Crystal, Symmetry, Case, measured, Theory, Remark, Result
Mo2TaW2, R-3m, -, -, PET-OMat-S (machine-learned potential), -, elastic constant C44 115.2 GPa; Poisson's ratio (Hill average) 0.321; longitudinal speed of sound in a polycrystal 5.133 km/s; transverse speed of sound in a polycrystal 2.635 km/s; elastic Debye temperature 346.0 K
CaGeIr2Si, I4mm, -, -, r²SCAN, -, lattice constant a 4.127 Å; lattice constant c 10.17 Å; density 10.07 g/cm³; mean distance to the nearest neighbour 2.550 Å; shortest distance between two atoms 2.371 Å
AgSnY2, P4/mmm, -, -, rMS-RPBEl, -, density of states within about 0.4 eV of the Fermi level 0.758 states/eV per atom
AsBe2P3Si2, C2, -, -, r²SCAN, -, hole mass (harmonic mean over directions) 0.282 m_e; shear modulus (Hill average) 73.17 GPa; Young's modulus (Hill average) 174.9 GPa; energy of mixing from BeSiP2 and BeSiAs2 in the I-42d structure 4.272 meV/atom; Poisson's ratio (Hill average) 0.195; longitudinal speed of sound in a polycrystal 8.137 km/s
CoNiZn2, Fm-3m, "(110) surface, 8.0 Å film", -, r²SCAN, doubtful: it includes the strain energy of another functional's geometry, surface energy 1.48 J/m²
GaPRb, C2/m, "neutral Rb vacancy (V_Rb), relative to the pure elements, supercell of 36 atoms", -, HSE06, doubtful: it includes the strain energy of another functional's geometry, formation energy 0.95 eV
AuMg6Pt5, P2/m, "neutral Au on the Mg site (Au_Mg) (next to 2 Au, 4 Mg and 6 Pt), supercell of 24 atoms", -, r²SCAN, -, density of states within about 0.4 eV of the Fermi level 0.224 states/eV per atom
NiSe2, -, "neutral Ni on the Se site (Ni_Se) in a sheet, supercell of 36 atoms", -, PBEsol, -, work function 5.06 eV
FeNbF6, Fm-3m, "neutral Nb vacancy, 32-atom cell, from the pure elements", -, r²SCAN, doubtful, formation energy 5.94 eV
LaMnO6Sb (11-20), P312, 5.1 Å thick film, -, HSE06, -, magnetic moment 0.33 μB per atom
NbRh, P4/mmm, "Na-on-Rh substitution (Na_Rh), 1/16 substitution", -, r²SCAN, doubtful, substitution energy 3.36 eV
AlPtTa, F-43m, -, -, PBEsol, -, shear modulus (Hill average) 84.02 GPa; Young's modulus (Hill average) 219.5 GPa; elastic constant C11 274.6 GPa; elastic constant C12 146.1 GPa; elastic constant C44 100.6 GPa; Poisson's ratio (Hill average) 0.306
GaNbO4, Pnc2, -, GaNbO4 (C2): volume 12.59 Å³/atom (diffraction), HSE06, -, volume 10.6 Å³ per atom
Fe2NiPt (10-10), R-3m, 6.0 Å thick film, -, HSE06, -, magnetic moment 1.91 μB per atom
O5SeTiZr, Pm, -, -, HSE06+D3(BJ), -, largest spin moment on one atom 0.001 μB
Mg3Si2, P4/mbm, "As substituting for Si, 1 in 16", -, r²SCAN+SOC, doubtful: it includes the strain energy of another functional's geometry, substitution energy -0.75 eV